[DFT-r2SCAN] tetragonal KAlSiS₄ (I4̄): net spin moment = 0.00 μ_B/atom
[DFT-r2SCAN] orthorhombic BaPtSnO₄ (Pnma): ρ_calc = 7.38 g/cm3, E_hull (compound itself excluded from the hull) = 93 meV atom⁻¹, cohesive energy = 5.01 eV/atom
[PBEsol, quasi-harmonic to first order] tetragonal LaAlSi (I4₁md): PBEsol coefficient of linear thermal expansion (CLTE) at room temperature, averaged over the three axes = 10.0 ppm/°C, DFT-PBEsol average linear TEC in the range 300–1000 K = 10.9 ppm/°C, GGA-PBEsol mean Grüneisen coefficient at room temperature = 1.46
[r2SCAN+rVV10] monoclinic CsInTe₂ (C2/c): volume per atom = 42.9 Å³ per atom; vs experiment: volume = 42.56 Å³/atom (293 K, diffraction)
[DFT-PBEsol] monoclinic Y₂ThIrBr₃ (P2₁/m): net spin moment = 0.00 μ_B/atom
[DFT-r2SCAN] RbLuF4 (Cmcm): ρ_calc = 4.65 g/cm3, cohesive energy = 5.34 eV/atom
[DFT-HSE06] monoclinic NbVO₂Br₄ (C2): calculated energy gap = 1.64 eV
[DFT-r2SCAN] tetragonal BaInAl₃ (I4mm): net spin moment = 0.00 μ_B/atom
[DFT-r2SCAN] cubic BaRh₄Sb₁₂ (Im3̄): net spin moment = 0.00 μ_B/atom
[r2SCAN+rVV10] rhombohedral Li₂CoScO₄ (R3̄m): E_f = -2.47 eV/atom
[DFT-PBEsol] Ca3Sc4Al5 (P4/mmm): volume per atom = 22.8 Å³ per atom
[G0W0@r2SCAN (with r2SCAN's spin-orbit coupling added)] monoclinic NbVO₅ (Cc): calculated minimum direct band gap (G0W0+SOC) = 4.11 eV, calculated difference between the direct and fundamental band gaps (G0W0+SOC) = 0.15 eV
[r2SCAN+rVV10] tetragonal Li₂MgI₄ (I4̄2m): min. optical phonon freq. (Γ point) = 42 1/cm, ω_max(Γ) with LO–TO splitting = 340 1/cm, mean polar phonon frequency = 182 1/cm
[DFT-PBEsol] MgRh2Ga (Fm-3m): net spin moment = 0.00 μ_B/atom
[DFT-HSE06] triclinic HgGaF₄ (P1̄): calculated direct band gap = 3.40 eV, calculated band gap including spin-orbit coupling = 3.39 eV
[Boltzmann equation in r2SCAN] monoclinic LiP (P2₁/c), temperature: 300: r2SCAN direction-averaged lattice thermal conductivity κ_L at room temperature = 2.1 W m⁻¹ K⁻¹, lattice contribution to the thermal conductivity along the least conducting axis at room temperature, calculated by solving the BTE with the r²SCAN functional = 1.47 W m⁻¹ K⁻¹, highest-to-lowest directional ratio of lattice thermal conductivity κ_l at room temperature obtained by solving the BTE with r2SCAN force constants = 2.02, mean relative phonon linewidth at room temperature (r2SCAN) = 4.7 %, wave-like tunneling fraction of the lattice thermal conductivity at room temperature from the Boltzmann transport equation with r2SCAN = 20 %
[r2SCAN+rVV10, from the Fermi surface] trigonal Cs₂Au₃Zn₃ (P3m1): mean plasma frequency = 4.16 eV
[PBEsol, harmonic] elpasolite Cs₂NaScF₆ (Fm3̄m): softest optical mode frequency at q = 0 in GGA-PBEsol (negative if unstable) = 73 1/cm, ω_max(Γ) (PBEsol, no NAC) = 479 1/cm, lowest cell-doubling zone-boundary phonon frequency from PBEsol (imaginary frequencies given as negative) = 51 1/cm, GGA-PBEsol frequency of the leading phonon instability (negative, 0 if absent) = 0 1/cm, upper edge of the PBEsol phonon spectrum = 507 1/cm, average phonon frequency (PBEsol) = 201 1/cm
[DFT-HSE06] monoclinic KY(TeO₃)₂ (P2₁/c): calculated energy gap = 4.79 eV
[r2SCAN+rVV10] trigonal In₃Hf₂NCl₂ (P3̄m1): E_f = -1.12 eV/atom
[r2SCAN+U] tetragonal spinel CuCr₂O₄: ρ_calc = 5.40 g/cm3, E_hull (compound itself excluded from the hull) = 15 meV atom⁻¹; vs experiment: density = 5.4 g/cm³ (tetragonal, 298 K)
[DFT-r2SCAN] wurtzite-derived Zn₃WN₄: electron density-of-states effective mass = 1.38 m0, smallest principal value of the conduction-band effective mass tensor = 1.00 m0, maximum directional electron effective mass = 1.46 m0, energy of the next band above the CBM at the same k-point, relative to the CBM = 0.29 eV, hole DOS mass = 1.46 m0, smallest principal effective mass of holes = 1.29 m0
[DFT-r2SCAN] Y2GaSn3 (Amm2): E_f = -0.59 eV/atom
[DFT-r2SCAN] cubic Zr₂TcOs (Fm3̄m): E_f = -0.56 eV/atom